Computed values

- In2Ga4AlP7 (space group Imm2), +2% uniaxial strain along [100]: DFT-r2SCAN longest distance from Ga to its first shell of neighbours 2.400 Å, mean transverse strain -0.475 %
- Al₃PAsSb (space group C222₁, No. 20), at 3 GPa: DFT-PBEsol lowest optical phonon at the zone centre (negative if imaginary) 65.42 cm⁻¹, mean lattice thermal conductivity at 300 K 23.34 W/(m K), mean lattice thermal conductivity at 300 K with a single isotope of each element 23.59 W/(m K)
- CaPtGeH (space group P4/nmm, No. 129): rev-vdW-DF2 density of states within about 0.2 eV of the Fermi level 0.417 states/eV per atom
- AgAlSTe (space group I2₁2₁2₁, No. 24): DFT-HSE06 computed smallest direct gap 2.117 eV
- Bi2O2Se (space group Immm): DFT (LDA) formation energy -1.05 eV per atom; vs measured: Bi2O2Se (I4/mmm): formation enthalpy -437.7 kJ/mol (298 K, temperature dependence of measured decomposition pressure)
- Pd4Ni (space group I4/mmm), +2% uniaxial strain along [110]: DFT-PBEsol lattice constant a 2.737 Å, lattice constant c 18.50 Å, density 11.61 g/cm³, mean distance to the nearest neighbour 2.621 Å, shortest distance from Ni to its first shell of neighbours 2.543 Å, longest distance from Ni to its first shell of neighbours 2.737 Å
- PbSnSeTe (space group Pmm2, No. 25): PET-OMat-S (machine-learned potential) formation energy -0.41 eV per atom
- Sc₂TiPt₃ (space group Immm, No. 71): DFT-r2SCAN density 11.38 g/cm³, mean distance to the nearest neighbour 2.684 Å, lattice constant a 3.318 Å, lattice constant b 4.300 Å, lattice constant c 14.79 Å, mean distance from the Ti site to its 8 nearest neighbours 2.663 Å
- ordered Hf₃Te₀.₅Se₁.₅ (space group Amm2, No. 38): r2SCAN+D3(BJ) volume 22.1 Å³ per atom
- Sb3GaSe4Te2 (space group Cm): rVV10 hole mass (harmonic mean over directions) 0.294 m_e
- Mg₃GeS₄ (space group I4̄2m, No. 121), on the lattice of Mg3GeSe4: DFT-HSE06 computed smallest direct gap 3.010 eV
- Cu₂CdSiTe₃Se (space group Cm, No. 8): DFT-HSE06 computed smallest direct gap 1.222 eV, hole mass (harmonic mean over directions) 0.236 m_e